Simulation summary

Crystal	Symmetry	System	Functional	Remark	Result	observed
molybdenum diselenide	-	2D slab, uniaxial strain of +1% parallel to the shortest primitive vector	rev-vdW-DF2	-	ionization energy 5.47 eV	-
InGa₂As₃	I4̄m2, #119	+2.4% biaxial strain parallel to (001), zero out-of-plane strain	GFN1-xTB (tight binding)	-	lowest zone-center optical phonon frequency (negative if imaginary) 43.17 cm⁻¹	-
Li₅AlN₂Te	P4/mmm, #123	-	PET-OMat-S (machine-learned potential)	-	G_VRH 25.34 GPa; Young's modulus (Voigt–Reuss–Hill average) 62.60 GPa; single-crystal elastic constant C11 61.99 GPa; single-crystal elastic constant C12 15.74 GPa; single-crystal elastic constant C13 18.18 GPa; single-crystal elastic constant C33 155.8 GPa	-
hexagonal diamond silicon	-	-	PBEsol	-	polycrystalline longitudinal sound velocity 8.666 km/s; transverse wave speed cT in a polycrystalline solid 5.106 km/s; Debye temperature from elastic constants 620.3 K	Si (Fd-3m): transverse speed of sound 5.84 km/s (approximate, anisotropic); Si (diamond structure, Fd-3m): longitudinal speed of sound 8433 m/s; Si (phase not stated): Debye temperature 658 K (1 to 100 K, calorimetric)
ZnFeCo4S8	F-43m	-	PET-OMat-S (machine-learned potential)	-	cell volume per atom 15.6 Å³ per atom	-
Al2PAs	R3m	-1.2% biaxial strain in the (0001) plane	HSE06@PBE	-	computed bandgap energy 1.94 eV	-
YSc₂Al₂N₅	R3m, #160	-	PET-MAD-S 1.6+D3(BJ) (machine-learned potential)	-	B0 208 GPa	-
LaBiFe2O6	R3	-4.5% biaxial strain in the (11-20) plane, other dimensions held	PBE	-	magnetization M 0.00 μB/atom	-
Ge₃SiO₈	Immm, #71	-	GW (G₀W₀@PBE)	-	computed bandgap energy 4.57 eV	-
SnHfS₃	Pnma, #62	under uniaxial strain of -2% in the [010] direction	PBEsol	-	cell volume per atom 22.7 Å³ per atom	unstrained SnHfS3 (Pnma): volume 23.42 Å³/atom (diffraction)
ZrGeO4	Cmmm	at 1.5 GPa	PW91	-	computed bandgap energy 1.36 eV	-
TaNbP2	Imm2	+1% uniaxial strain along [100]	PBE	-	cell volume per atom 16.0 Å³ per atom	-
rock salt magnesium oxide	-	-	PBE	without LO-TO splitting	ω_max(Γ) 373 cm⁻¹	highest zone-centre phonon 401 cm⁻¹ (rocksalt, powder, IR absorption)
Bi₂Ga₂SeS₃Te₂	-	2D slab	revPBE	doubtful	ionization energy 5.15 eV	-
CdZnO₂	P4̄m2, #115	-	PET-OMat-S+D3(BJ) (machine-learned potential)	-	cell volume per atom 14.2 Å³ per atom	-
aluminum tantalate	P4̄m2, #115	at 6 GPa	PBEsol	-	unit-cell parameter a 3.363 Å; lattice constant c 5.033 Å; theoretical density 7.930 g/cc; mean nearest-neighbour (NN) spacing 1.903 Å; shortest O–X distance (X in the first shell) 1.900 Å; longest O–neighbour distance in the first coordination sphere 1.906 Å	AlTaO4 (alumotantite, Pbcn) at ambient pressure: density 7.47 g/cm³